First-principles data

Compound, Space group, Method, Volume [Å³/atom], experiment
wulfenite (lead(II) molybdate), -, r2SCANh, 14.9, volume = 14.88 Å³/atom (diffraction)
osmium(VIII) oxide (OsO4), C2/c, PBE0, 20.5, OsO4 (C2): volume = 16.43 Å³/atom (diffraction)
sodium chlorate (NaClO3), P213, LAK, 13.5, volume = 14.24 Å³/atom (diffraction)
BaMn2P2, I4/mmm, vdW-DF2, 21.9, volume = 21.29 Å³/atom (diffraction)